According to PBE, KTaO3 (Pm-3m) has a high-frequency dielectric constant ε$_∞$ of 5.41. As measured, it has an electronic permittivity of 4.3 (single crystal, infrared reflectivity).

At the BLYP level, columbite cobalt niobate shows a high-frequency dielectric constant ε$_∞$ of 7.14.

At the r2SCAN level, orthorhombic bismuth tantalate (at the r2SCAN+rVV10 geometry) shows a high-frequency dielectric constant ε$_∞$ of 5.41.

According to r2SCAN, SmAlO3 (Pnma) (on the r2SCAN+D4 structure) has a high-frequency dielectric constant ε$_∞$ of 4.09.